{"compound": "W₃Ta₃N₄", "space_group": "P4mm", "system": "+1% [110] uniaxial strain, lateral dimensions fixed", "method": "SCAN", "N(E) within ~0.2 eV of EF [states/eV per atom]": 0.281}
{"compound": "AlCl3", "space_group": "C2/m", "system": "+0.5% uniaxial strain along [010]", "method": "PBE0", "computed direct gap Eg,dir [eV]": 7.413}
{"compound": "ZrGe₂N₄", "space_group": "R3m", "method": "HSE06@PBE", "computed VBM–CBM gap [eV]": 1.97}
{"compound": "Al₂AgTi", "space_group": "P4/mmm", "system": "at 1.5 gigapascals", "method": "PBE", "remark": "without LO-TO splitting", "highest phonon wavenumber at q = 0 (without LO–TO splitting) [cm^-1]": 329}
{"compound": "Sc3InN4", "space_group": "Cmmm", "system": "+1.2% biaxial strain in the (001) plane", "method": "HSE06", "computed direct gap Eg,dir [eV]": 1.820}
{"compound": "AgCuAs2S2", "space_group": "Pmn21", "system": "-3% biaxial strain in the (010) plane", "method": "SevenNet-0 (machine-learned potential)", "strain energy [meV/atom]": 6.701, "average in-plane stress (σxx + σyy)/2 (tensile > 0) [GPa]": -1.658}
{"compound": "PdNiSi", "space_group": "F-43m", "method": "WC", "N(E) within ~0.2 eV of EF [states/eV per atom]": 0.577, "average vF [10⁵ m/s]": 6.972}
{"compound": "rutile TiO₂", "system": "biaxial ε∥ = +2.25%, (001) plane", "method": "WC", "minimum optical phonon frequency ω_min at the Γ point (imaginary modes negative) [cm^-1]": -55.15}
{"compound": "cubic perovskite AlYO₃", "space_group": "Pm3̄m", "method": "MACE-MPA-0 (machine-learned potential)", "minimum optical phonon frequency ω_min at the Γ point (imaginary modes negative) [cm^-1]": -47.14}
{"compound": "cuprite-type Ag₂O", "space_group": "Pn3̄m", "system": "at 2 gigapascals", "method": "r2SCAN", "V/N [Å3/atom]": 17.5, "experimental value": "Ag2O (Pn-3m) at ambient pressure: volume 17.50 Å³/atom (diffraction)"}
{"compound": "Al₃B₅As₈", "space_group": "Pm", "method": "rev-vdW-DF2", "a [Å]": 8.419, "lattice constant b [Å]": 3.487, "unit-cell parameter c [Å]": 9.306, "volumetric mass density [g/cm3]": 4.468, "mean distance to the closest neighbouring atom [Å]": 2.081, "conventional-cell β [degrees]": 92.56}
{"compound": "Cu₂LiNaSe₂", "space_group": "Immm", "method": "r2SCAN", "computed direct gap Eg,dir [eV]": 1.082}